{"compound": "hexagonal Na2CO3", "space_group": "P63/mmc, No. 194", "method": "GW (G0W0 from PBE)", "calculated smallest direct gap [eV]": 5.972}
{"compound": "orthorhombic BaIn2B2O7", "space_group": "Cmcm, No. 63", "system": "at the lattice parameters of BaGa2B2O7", "method": "HSE06", "calculated smallest direct gap [eV]": 4.783}
{"compound": "rhombohedral zinc vanadium oxide (Zn3V2O8)", "space_group": "R-3m, No. 166", "system": "+1% (0001) biaxial strain", "method": "RS-DDH", "calculated smallest direct gap [eV]": 5.315, "observed": "unstrained Zn3V2O8 (Cmce): band gap = 2.96 eV (powder, UV-vis absorption edge with integrating sphere)"}
{"compound": "rhombohedral sodium zinc phosphide (Na4ZnP2)", "space_group": "R-3m, No. 166", "system": "at the lattice parameters of Na4ZnAs2", "method": "vdW-DF-cx", "calculated smallest direct gap [eV]": 0.905}
{"compound": "monoclinic lanthanum zinc platinum oxide (La2ZnPtO6)", "space_group": "C2/m, No. 12", "method": "r²SCAN", "calculated smallest direct gap [eV]": 2.051}
{"compound": "monoclinic CuBi2S3F", "space_group": "P21/m, No. 11", "system": "uniaxially strained by +2% along [010], zero transverse strain", "method": "r²SCAN", "calculated smallest direct gap [eV]": 0.273}
{"compound": "orthorhombic lanthanum gold oxide (LaAuO2)", "space_group": "Pnnm, No. 58", "system": "+1.5% (010) biaxial strain", "method": "PBEsol", "calculated smallest direct gap [eV]": 2.260}
{"compound": "GaInPAs", "space_group": "Pmm2", "system": "at 0.5 GPa", "method": "GW (G0W0 from HSE06)", "calculated smallest direct gap [eV]": 1.398}
{"compound": "trigonal Mn2RuC6As6", "space_group": "P-31m, No. 162", "method": "PBEsol", "remark": "not the ground state", "calculated smallest direct gap [eV]": 0.455}
{"compound": "orthorhombic strontium oxide (SrO2)", "space_group": "Pnma, No. 62", "system": "+1.6% (001) biaxial strain", "method": "TPSSh", "calculated smallest direct gap [eV]": 4.448, "median energy of the optical transitions [eV]": 11.28}
{"compound": "monoclinic gallium tantalum niobium oxide (Ga4TaNb3O16)", "space_group": "C2, No. 5", "system": "ε_[001] = -1.2%, uniaxial", "method": "GW (G0W0 from r2SCAN)", "calculated smallest direct gap [eV]": 5.036}
{"compound": "CO2", "space_group": "Pbcn", "system": "at 4 GPa", "method": "LDA", "remark": "doubtful: the pseudopotential, basis or grid may have caused an error", "calculated smallest direct gap [eV]": 7.181}